trigonal indium scandium aluminum nitride InScAl2N4 in P3m1, at a pressure of 6 GPa by HSE → calculated band gap Eg 2.78 eV
B4 zinc(II) oxide by AM05 → calculated band gap Eg 0.84 eV [measured: band gap 3.37 eV (powder, 10 K, photoluminescence)]
monoclinic hafnium titanium chloride HfTiCl8 in P2, under uniaxial strain of +3% in the [001] direction, other dimensions fixed by PBE+D3(BJ) (remark: without LO-TO splitting) → highest phonon wavenumber at q = 0 (without LO–TO splitting) 440 cm-1
pyrite-type ruthenium disulphide, initial structure: pyrite by B3LYP → calculated band gap Eg 2.20 eV [measured: band gap 1.3 eV (pyrite, indirect, approximate, optical absorption)]
GeBi2Sb2Te7 in P-3m1 by MACE-MPA-0 (machine-learned potential) (remark: doubtful: it includes the strain energy of another functional's geometry) → ΔEf -0.20 eV per atom
3C-silicon carbide, +2% isotropic strain within the (111) plane by GGA-PBEsol → strain energy Es 14.52 meV per atom, average in-plane stress (σxx + σyy)/2 (tensile > 0) 10.88 GPa
orthorhombic Fe2CoPt intermetallic in Pmmm by GGA-PBEsol → magnetic moment 1.80 μB per atom
CoAl in Pmm2, -0.75% uniaxial strain along [001] by GGA-PBE → longest center-to-vertex distance in the Al coordination polyhedron 3.093 Å